Ni3Au3Sn2 in Amm2
functional: PBEsol
E_f: 0.0 eV/atom

NaLaSn2O6 in I-42m
functional: mBJ
calculated E_g: 3.7 eV

In4PAs3 in P-4m2
functional: HSE06
calculated minimum direct energy gap: 0.431 eV

Ba2SnTiO6 in P4/mmm, +1% uniaxial strain along [100], other dimensions held
functional: PBEsol
calculated E_g: 1.8 eV

Cd7S2Se5 in Immm, 48% unlike-species pairs, Immm ordering
functional: PET-MAD-S 1.6 (machine-learned potential)
E_f: -0.7 eV/atom

Eu2RhHg2Ge5 in Ibam
functional: PBE+U
largest local magnetic moment (spin contribution): 6.740 μ_B

Ta3Ti2C5 in C2/m
functional: SevenNet-0 (machine-learned potential)
E_f: -0.8 eV/atom

titanium dioxide (TiO2) in Pbcn, in the GeO2 lattice
functional: PBEsol
mean nearest-neighbour (NN) spacing: 1.831 Å
average distance from the Ti site to its 6 nearest neighbors: 1.910 Å

barium titanate (BaTiO3) in I4/m, biaxially strained by +2% in the (001) plane
functional: r2SCAN
V/N: 16 Å³/atom
measured: unstrained BaTiO3 (R3m): volume = 12.84 Å³/atom (diffraction)

Cu5NiSn2 in Amm2, biaxially strained by -3% in the (010) plane
functional: r2SCAN
longest Cu–X distance (X = first-shell neighbor): 3.073 Å
perpendicular strain ε_⊥ along the (010) normal: 4.516 %

rock-salt strontium telluride
functional: r²SCAN+rVV10
V/N: 37 Å³/atom

In4GaAlN6 in Cm, uniaxial [100] strain of -2.4%
functional: r2SCAN
electron effective mass: 0.11 m₀

Na2CoNiO3 in C2/c
functional: PBE+U
E_f: -1.3 eV/atom

ReRu3 in P63/mmc, biaxially strained by +1.5% in the (10-10) plane
functional: PBEsol
DOS within ~0.2 eV of E_F: 0.730 states/eV per atom
energy difference ΔE with respect to the unstrained lattice: 13.69 meV per atom
average in-plane normal stress (+ tensile, − compressive): 10.66 GPa

B1 lithium chloride
functional: r2SCAN
E_f: -2.1 eV/atom
measured: formation enthalpy = -97.7 kcal/mol (single crystal, 298 K)

L10 PtZn in P4/mmm
functional: PET-OMat-S (machine-learned potential)
stiffness matrix element C44: 77.14 GPa
ν (Hill average): 0.335
longitudinal sound velocity v_l (polycrystalline): 4.159 km/s
transverse elastic wave velocity in the polycrystal: 2.070 km/s
Debye temperature from elastic constants: 282.8 K

NaAgTaNbO6 in R3
functional: MACE-MPA-0 (machine-learned potential)
shear modulus (VRH average): 28.90 GPa
isotropic Young's modulus in the Voigt–Reuss–Hill (VRH) scheme: 77.10 GPa
stiffness matrix element C11: 182.2 GPa
stiffness matrix element C12: 98.09 GPa
stiffness matrix element C13: 35.91 GPa
stiffness matrix element C33: 81.21 GPa

MnFe2Ni2 in P4/mmm, uniaxial [001] strain of -2.25%
functional: MEAM (force field)
V/N: 12 Å³/atom

Al2PAs in P3m1, in the Ga2PAs lattice
functional: PET-OMAD-S (machine-learned potential)
stiffness matrix element C44: 31.33 GPa
ν (Hill average): 0.294
longitudinal sound velocity v_l (polycrystalline): 6.489 km/s
transverse elastic wave velocity in the polycrystal: 3.508 km/s
Debye temperature from elastic constants: 420.1 K

VWC2 in Pmm2
functional: revTPSS
E_f: -0.2 eV/atom

K2Te in Fm-3m, +6.75% shear strain between [001] and [110]
functional: WC
calculated minimum direct energy gap: 2.367 eV

L10 NiCu
functional: rSCAN
remark: doubtful
DOS within ~0.2 eV of E_F: 1.001 states/eV per atom

AlBN2 in Cm
functional: CHGNet 0.3.0 (machine-learned potential)
V/N: 9 Å³/atom

Ti2MnIr in P4/mmm
functional: SevenNet-l3i5 (machine-learned potential)
V/N: 14 Å³/atom

magnesium sulfide (MgS) in P63mc, biaxially strained by +1% in the (0001) plane
functional: LDA
electron effective mass: 0.25 m₀

Mg2PBr in P3m1
functional: GW (G0W0@LDA)
calculated E_g: 2.8 eV

InGaN2 in Cm, uniaxial [100] strain of +1.6%
functional: GLLB-SC
harmonic mean of the directional hole effective masses: 0.266 m₀

W3SnS5Se3 in P3m1, uniaxial [11-20] strain of -4.5%
functional: r²SCAN+rVV10
DOS within ~0.4 eV of E_F: 0.167 states/eV per atom

L12 Fe3Ga in Pm-3m, uniaxial [001] strain of -2.4%
functional: WC
remark: without LO-TO splitting
highest-frequency Γ mode without LO–TO splitting: 313 1/cm

IrNi3GeSi3 in Pm, biaxially strained by -0.75% in the (001) plane
functional: PBEsol
DOS within ~0.2 eV of E_F: 0.274 states/eV per atom
energy difference ΔE with respect to the unstrained lattice: 1.485 meV per atom
average in-plane normal stress (+ tensile, − compressive): -2.342 GPa

Ba2ZrTiO6 in P4mm, biaxially strained by +2% in the (001) plane
functional: PBE
lattice parameter a: 5.926 Å
unit cell dimension c: 4.184 Å
mass per unit volume: 5.760 g/cm3
mean nearest-neighbour (NN) spacing: 2.175 Å
minimum distance from O to its nearest neighbors: 1.801 Å
longest O–X distance (X = first-shell neighbor): 2.157 Å

SnSiO4 in P2
functional: SevenNet-l3i5+D3(BJ) (machine-learned potential)
remark: without LO-TO splitting
highest-frequency Γ mode without LO–TO splitting: 1030 1/cm